According to rVV10, Hf2VSe3Te3 (space group Cm) has a cell volume per atom of 27 Å^3/atom.
At the LDA level, Ti3Ir2NiGaSi2 (space group Amm2) shows a cell volume per atom of 14 Å^3/atom.
According to r²SCAN, Mo3PtSe2S2Te4 (space group Cm) has a cell volume per atom of 23 Å^3/atom.
At the SevenNet-l3i5 (machine-learned potential) level, CeTeCl (space group P4/nmm) shows a cell volume per atom of 28 Å^3/atom.
At the CHGNet 0.3.0 (machine-learned potential) level, SmNi2Ge2 (space group I4/mmm) shows a cell volume per atom of 17 Å^3/atom.
According to GGA-PBEsol, wolframite-type iron vanadate (space group P2/c) (remark: not the ground state) has a cell volume per atom of 10 Å^3/atom. Measurements on FeVO4 (Cmcm) find a volume of 11.86 Å³/atom (diffraction).
According to rev-vdW-DF2, SiS2 (silicon disulfide) (space group P4_2/nmc) has a cell volume per atom of 21 Å^3/atom. In the lab, SiS2 (I-42d) shows a volume of 21.34 Å³/atom (diffraction).
At the GGA-PBEsol level, Sc4Rh8TlInAl2 (space group I4/mmm) shows a cell volume per atom of 15 Å^3/atom.